Simulation summary

Experimentally, BiOF (P4/nmm) has a band gap of 3.93 eV (powder, diffuse reflectance). DD-r2SCANH with spin-orbit coupling gives zavaritskite (BiOF) [P4/nmm, tetragonal] a theoretical band gap of 4.9 eV.